Computed values

MACE-MPA-0 (machine-learned potential) predicts that a (11-20)-oriented ScYO$_{3}$ surface in P3m1 (3.5 Å slab) has a surface energy γ of 1.1 J m⁻².
r2SCAN gives a (001)-oriented Ge-I surface (5.7 Å slab, dangling bonds saturated with H) a VBM depth below vacuum of 5.3 eV.
LDA gives a (11-20)-oriented film of MoC (t ≈ 7 Å, outermost C atoms replaced with Si) a work function of 5.0 eV.
r2SCAN gives a (100) film of BiAs (about 11 Å thick, with Sb for the outermost As) (remark: doubtful) a density of states N(E) averaged over approximately E$_{F}$ ± 0.2 eV of 0.085 states/eV per atom.
WC predicts that ReSTe in I-4m2 has a calculated E$_{LUMO}$ − E$_{HOMO}$ of 0.000 eV.
PBEsol+D3 predicts that a (010)-oriented PbCaF$_{4}$ surface in P2$_{1}$/m (5.6 Å slab) (remark: doubtful: it includes the strain energy of another functional's geometry) has a surface energy γ of 0.8 J m⁻².
MACE-MPA-0 (machine-learned potential) gives GaAlSc$_{2}$O$_{6}$ in R3 an atomic volume of 11 A^3/atom.
PBE gives a Sn$_{Ag}^{0}$ center (site 1 of 2) in epsilon-SnAg$_{3}$ (simulation box of 32 atoms) an average outward movement of the atoms coordinating the defect site of 0.065 Å and a largest displacement of a host atom of 0.102 Å.
MACE-MPA-0+D3(BJ) (machine-learned potential) predicts that Al$_{3}$Ga$_{2}$ScN$_{6}$ in C2/m has an atomic volume of 9 A^3/atom.
PET-MAD-S 1.6 (machine-learned potential) gives a Zn$_{Mg}^{0}$ center in C15 Zn$_{2}$Mg in Fd-3m (supercell of 24 atoms, under magnesium-rich conditions) a defect formation energy of 1.0 eV.
revTPSS predicts that Pb substituting for Sc in a sheet of ScSbTe3 (1 in 4) (remark: doubtful) has a work function of 5.3 eV.
PET-OMAD-S (machine-learned potential) gives a (100)-oriented Al$_{2}$NiPt surface in Pmn2$_{1}$ (8.2 Å slab) a surface energy γ of 1.8 J m⁻².
r2SCAN gives Pt$_{2}$Ti$_{2}$GeSi in R3m an atomic volume of 17 A^3/atom.
MACE-MPA-0 (machine-learned potential) predicts that a (001)-oriented Bi$_{2}$Ca surface in Cmcm (11.3 Å slab) has a surface energy γ of 0.5 J m⁻².
PBE gives a C$_{N}$ center (site 2 of 4) in α-Si$_{3}$N$_{4}$ (1 in every 16 substituted) a substitutional energy of 3.0 eV.
r2SCAN+D3(BJ) gives Ag$_{2}$O$_{3}$ in Fdd2 a calculated largest spacing between adjacent energy levels near the Fermi level of 0.643 eV and a calculated E$_{LUMO}$ − E$_{HOMO}$ of 0.643 eV.
PBE predicts that a (110)-oriented NbTa$_{2}$C$_{3}$ surface in I4/mmm (4.5 Å slab) has a density of states N(E) averaged over approximately E$_{F}$ ± 0.2 eV of 0.391 states/eV per atom.
PBE gives SnHfO$_{4}$ in C2/m an atomic volume of 14 A^3/atom.
r2SCAN+rVV10 predicts that a 2D sheet of 3R-MoSe$_{2}$ (1 monolayer) (remark: doubtful: it includes the strain energy of another functional's geometry) has a ΔH$_{f}$ of -0.7 eV per atom.
PBE gives W$_{3}$Nb in Fm-3m a polycrystalline P-wave velocity of 5.149 km/s, a polycrystalline shear wave velocity of 2.719 km/s and an elastic-constant Debye temperature T$_{D}$ of 355.6 K.
SCAN predicts that a (11-20)-oriented Al$_{3}$Ga$_{2}$As$_{5}$ surface in Cm (8.0 Å slab) has a VBM depth below vacuum of 5.4 eV.
PBEsol gives a (11-20)-oriented GaIn$_{2}$Te$_{2}$Se surface in P3m1 (4.2 Å slab) a mean nearest-neighbor separation of 2.730 Å, a slab thickness between the outermost nuclei of 2.834 Å and a minimum distance between any two atoms of 2.481 Å.
PBEsol predicts that Ni$_{2}$Fe$_{3}$ in Immm has a magnetic moment of 1.8 μB/atom. As measured, Fe0.6Ni0.4 (alloy, Fm-3m) has a saturation moment per atom of 1.673 μB (5 K, SQUID magnetometry).
AM05 predicts that the (10-10) surface of 4H-SiC in P63mc (8.1 Å film, hydrogen-capped) has an electron affinity of 2.3 eV.
LDA predicts that a Bi$_{Se}$ center in a sheet of Sb$_{2}$SeTe$_{2}$ (in-plane biaxial strain ε = +1.2%, substitution fraction 1/7) (remark: doubtful) has a total magnetic moment per cell of 0.014 μB and a highest spin magnetic moment among all atomic sites of 0.001 μB.
PBE gives a V$_{Nb}^{0}$ center in NbSiC$_{2}$ in R3m (relative to the pure elements, supercell of 28 atoms) a defect formation energy of 3.2 eV.
PBEsol gives the (100) surface plane of güggenite (Cu$_{2}$MgO$_{3}$) (8.0 Å slab) a mean nearest-neighbor separation of 1.885 Å, a slab thickness between the outermost nuclei of 6.174 Å and a minimum distance between any two atoms of 1.811 Å.
LDA predicts that a (010)-oriented Si$_{4}$CGe$_{3}$ surface in Cm (7.3 Å slab) has a work function of 4.9 eV.
rev-vdW-DF2 predicts that L12 Ni$_{3}$Fe in Pm-3m has a density of states N(E) averaged over approximately E$_{F}$ ± 0.4 eV of 0.893 states/eV per atom, a spin polarisation near the Fermi level of -58.17 % and a highest spin magnetic moment among all atomic sites of 2.824 μB. Experimentally, Ni3Fe (Pm-3m) has an ordered moment of 2.97 μB (for Fe, neutron diffraction).
revPBE+D3(BJ) predicts that a neutral Si-on-C antisite in Si2CGe in P-4m2 (32-atom cell) has a density of states N(E) averaged over approximately E$_{F}$ ± 0.4 eV of 0.154 states/eV per atom.
HSE06@PBE gives a sheet of PbSnO2 in P4mm (2 layers) a calculated bandgap of 2.1 eV.
HSE06@PBE gives GaAl$_{2}$In$_{3}$N$_{6}$ in C2/m a calculated bandgap of 2.1 eV.